First-principles data

Measurements on CoB (Pnma) find a volume of 7.86 Å³/atom (diffraction). CoB (Cmcm) was studied in PBEsol, where its volume equals 7.6 Å³/atom.

Within r2SCAN, Mn6W2MoSi3 (C2/m, no. 12) is found to have a volume of 11.9 Å³/atom.

Ga3PdPt2Mg3 (P-62m, no. 189) was studied in PBEsol, where its volume equals 16.6 Å³/atom.

Within rVV10, Ge3Te4 (R-3m) is found to have a volume of 29.3 Å³/atom.

In experiments on ZnAgPS4 (Pna21), the volume is 20.59 Å³/atom (diffraction). ZnAgPS4 (I-4, no. 82) was studied in PBEsol, where its volume equals 21.4 Å³/atom.

Ag3Gd3SiGe2 (P-6, no. 174) was studied in r2SCAN, where its volume equals 20.9 Å³/atom.

ordered Ba0.375Ca0.125Sr0.5Cd (R3m, no. 160) was studied in PET-OMat-S (machine-learned potential) (remark: doubtful: it relaxed to a cell whose proportions differ from the given one's by over 8%), where its volume equals 40.2 Å³/atom.

LuCsTe2 (P63/mmc, no. 194) was studied in r2SCAN, where its volume equals 38.3 Å³/atom.

ordered Ba1.5Sr0.5MgSi2O7 (Cm, no. 8) was studied in HSE06, where its volume equals 14.9 Å³/atom.

Within MACE-MPA-0+D3(BJ) (machine-learned potential), Al2BaB2O7 (R32, no. 155) is found to have a volume of 15.1 Å³/atom.

NbLaSi3 (P63/mmc, no. 194) was studied in PET-MAD-S 1.6 (machine-learned potential), where its volume equals 19.4 Å³/atom.

LiZn2GaSe4 (I-42m) was studied in PBEsol, where its volume equals 22.7 Å³/atom.

Within PBEsol, Pd2Ca5 (C2/c, no. 15) is found to have a volume of 28.8 Å³/atom.

Within HSE06, PbCdS2 (C2/m, no. 12) is found to have a volume of 23.5 Å³/atom.

Within r2SCAN, CaZnOS (calcium zinc oxysulfide) (P63mc, no. 186) is found to have a volume of 17.3 Å³/atom.

Within HSE06, SnZrO4 (C2/c, no. 15) is found to have a volume of 11.4 Å³/atom.

Within PET-MAD-S 1.6 (machine-learned potential), RhPd2Cu5 (I4/mmm) is found to have a volume of 12.7 Å³/atom.

NiCs2H4 (I4/mmm, no. 139) was studied in MACE-MPA-0 (machine-learned potential), where its volume equals 24.0 Å³/atom.

Within PET-OMAD-S (machine-learned potential), BaCaCdAsBi (Cmc21, no. 36) is found to have a volume of 30.6 Å³/atom.

Within PBEsol, Bi2GaHf6 (P-62m, no. 189) is found to have a volume of 21.4 Å³/atom.

ordered KYSiSe0.5S3.5 (P1, no. 1) was studied in MACE-MPA-0 (machine-learned potential), where its volume equals 26.1 Å³/atom.

AgYTe2 (P-421m, no. 113) was studied in rSCAN, where its volume equals 29.9 Å³/atom.

Within r2SCAN, SnBeSb2 (I-42d, no. 122) is found to have a volume of 28.3 Å³/atom.

Experiment gives YB2 (P6/mmm) a volume of 11.98 Å³/atom (diffraction). AlB2-type yttrium diboride (P6/mmm, no. 191) was studied in PBEsol, where its volume equals 11.8 Å³/atom.